B1 aluminium nitride, (111) biaxial strain, ε = +0.8%
functional: DFT-r2SCAN
volume: 8.3 Å³ per atom
expt.: unstrained AlN (P63mc): volume 10.43 Å³/atom (diffraction)